Simulation summary

BaTiN2 in P-6m2, hexagonal | DFT (PBE) | electronic density of states near the Fermi level (within about 0.2 eV) 0.576 states/eV per atom | ⟨v_F⟩ 2.870 10⁵ m/s | spin polarization P close to the Fermi level 55.84 % | largest local spin magnetic moment μ_spin 0.778 μ_B
KNbS3 in R3m | DFT (PBE) | calculated lowest direct band-gap energy E_dir 1.370 eV
Hf2CO in R-3m, rhombohedral | DFT-LDA | electronic density of states near the Fermi level (within about 0.2 eV) 0.265 states/eV per atom | ⟨v_F⟩ 6.825 10⁵ m/s
SiC in R3m, rhombohedral, at 6 GPa | DFT (PBE) | electronic density of states near the Fermi level (within about 0.2 eV) 0.143 states/eV per atom
Pt10In2CS in Pmmm | PET-MAD-S 1.6 (machine-learned potential) (remark: doubtful: it relaxed to a cell whose proportions differ from the given one's by over 8%) | V/N 15 Å³/atom
GaB3N3P in Cm, monoclinic | PBE+D3(BJ) (remark: doubtful) | harmonic mean of the directional hole effective masses 0.727 mₑ
BaSrTi2O6 in Fm-3m, +0.75% biaxial strain in the (111) plane | DFT (PBEsol) | V/N 12 Å³/atom
MnGa2SiO6 in P-6m2, hexagonal, at 9 GPa | TPSS | electronic density of states near the Fermi level (within about 0.2 eV) 0.197 states/eV per atom | spin polarization P close to the Fermi level -3.12 % | largest local spin magnetic moment μ_spin 3.864 μ_B
Sn2PbSi in P-4m2 | TPSS | enthalpy of formation 0.3 eV atom⁻¹
LiSbO2 in P3m1, trigonal | PBE+D3(BJ) | calculated band gap 1.4 eV
Sn3HfF10 in Pmmm, orthorhombic, at 3 GPa | DFT (PBE) (remark: doubtful) | harmonic mean of the directional hole effective masses 2.056 mₑ
diamond-cubic Ge in Fd-3m | DFT (PBEsol) | electronic density of states near the Fermi level (within about 0.2 eV) 0.018 states/eV per atom | G_Hill 48.01 GPa | Young's modulus E in the Hill approximation 116.3 GPa | elastic stiffness c11 114.4 GPa | elastic stiffness c12 43.71 GPa | elastic stiffness c44 58.91 GPa [observed: shear modulus 52 GPa (300 K), Young's modulus 129 GPa, C11 124 GPa (diamond, 298 K, ultrasound), C12 48.3 GPa (diamond, 300 K), C44 67 GPa (single crystal, 293 K, ultrasonic)]
Ga5AlSb6 in C222, orthorhombic, biaxially strained by -4.5% in the (001) plane | DFT (PBE) | strain energy 32.98 meV per atom | avg. in-plane stress (+ = tension) -4.091 GPa
Ta2Nb5P7 in C2/m | DFT (PBE) (remark: doubtful: it includes the strain energy of another functional's geometry) | enthalpy of formation -0.6 eV atom⁻¹
wurtzite AlSb in P63mc, hexagonal | DFT (PBEsol) (remark: doubtful) | average high-frequency dielectric constant 11.71 [observed: AlSb (F-43m): electronic permittivity 10.24]
Ge3Si3N8 in Pm, +2% biaxial strain in the (100) plane | HSE06@PBE | calculated lowest direct band-gap energy E_dir 4.284 eV
CdPb3O4, freestanding sheet, +2.4% in-plane biaxial strain | rev-vdW-DF2 | strain energy 6.525 meV per atom | average in-plane stress σ_2D (+ tensile, − compressive) 2.194 N/m
MgZnO2 in R3m, rhombohedral | r2SCAN+D3(BJ) | calculated band gap 2.2 eV [observed: MgZnO2 (alloy, P63mc): band gap 4.5 eV (film)]
MnCd in Pm-3m | PET-OMat-S (machine-learned potential) | V/N 18 Å³/atom
BaSrZr2O6 in Amm2 | DFT (PBEsol) | calculated band gap 3.2 eV
Li2Bi2SO3 in Imm2, orthorhombic | r2SCAN+D3(BJ) | m_e* 1.22 mₑ
K2RbSbCl6 in Fm-3m, cubic | PET-MAD-S 1.6 (machine-learned potential) | V/N 37 Å³/atom
Ti2Ta2NbCo5 in P4/mmm, tetragonal, biaxially strained by -3% in the (110) plane | DFT (PBEsol) (remark: doubtful) | largest Co–ligand distance in the first coordination shell 2.901 Å
SbSeI in Pnma, orthorhombic, uniaxial [100] strain of +1% | PBEsol+D3(BJ) | calculated lowest direct band-gap energy E_dir 1.323 eV
GaAlN2 in Cm, monoclinic, biaxially strained by -2% in the (100) plane | rev-vdW-DF2 | calculated band gap 3.0 eV
GeCl2, sheet | PET-OMAD-S (machine-learned potential) (remark: without LO-TO splitting) | highest optical phonon frequency at Γ 256 cm^-1
β-SnS in Cmcm, orthorhombic | PET-MAD-S 1.6 (machine-learned potential) | V/N 25 Å³/atom [observed: SnS (Pnma): volume 24.19 Å³/atom (diffraction)]
Ta2F in Fmmm, orthorhombic | DFT (PBEsol) | electronic density of states near the Fermi level (within about 0.2 eV) 0.599 states/eV per atom | ⟨v_F⟩ 5.056 10⁵ m/s
PbSrPt2O6 in P-6m2, hexagonal | r2SCAN meta-GGA (remark: doubtful) | harmonic mean of the directional hole effective masses 2.096 mₑ
Zn7S5Se2 in I-4m2, +2.25% shear strain between [001] and [100] | DFT (PBEsol) | nearest-neighbor distance averaged over all atoms 2.338 Å | smallest first-neighbour distance of selenium 2.409 Å | largest Se–ligand distance in the first coordination shell 2.427 Å
Al5PAs4 in I-4m2, tetragonal | HSE06 hybrid DFT | calculated band gap 2.1 eV
ZnCdSeTe in P3m1 | DFT (PBEsol) | calculated density 5.681 g/cm³ | nearest-neighbor distance averaged over all atoms 2.540 Å | lattice parameter a 4.292 Å | lattice parameter c 7.040 Å | mean Zn-site bond distance (CN = 4) 2.584 Å